We ran DFT-PBE on CaO6SnSrTi (Pmm2, no. 25) (remark: doubtful: it includes the strain energy of another functional's geometry) and found that its E_f is -2.53 eV atom⁻¹.

We ran DFT-PBE on Sc3Al2GaN6 (R3) and found that its E_f is -1.27 eV atom⁻¹.

We ran PBE+D3(BJ) on As2CaGa2 (R-3m, no. 166) (uniaxial [11-20] strain of +2%) and found that its theoretical energy gap is 0.00 eV.

When CO4Si (F-43m, no. 216) is calculated with AM05, the lowest ω_opt(Γ) (< 0 if imaginary) is -219.9 cm^-1.

When GeSSn2Te2 (P3m1, no. 156) is calculated with HSE06@PBE (remark: doubtful: the step to a band edge, which was taken from another method's bands, may not hold here), the theoretical energy gap is 0.32 eV.

When fcc nickel (initial structure: fcc) is calculated with RPBE, the mean density of states in a window of roughly ±0.2 eV centred on E_F is 1.651 states/eV per atom, the average Fermi velocity is 2.874 10⁵ m/s, the spin polarization near E_F is -79.24 % and the highest spin moment of any atom is 0.714 μB. When it is measured, the ordered moment is 0.6 μB (for Ni, reduced to saturation at 0 K).

When As2Ga3Sb (Cm, no. 8) is calculated with DFT-PBEsol, the E_f is -0.23 eV atom⁻¹.

When TaCoAl (Cmmm) (at 4.5 GPa) is calculated with EAM (force field) (remark: doubtful: it relaxed to a cell whose proportions differ from the given one's by over 8%), the average volume per atom is 14.4 Å3/atom.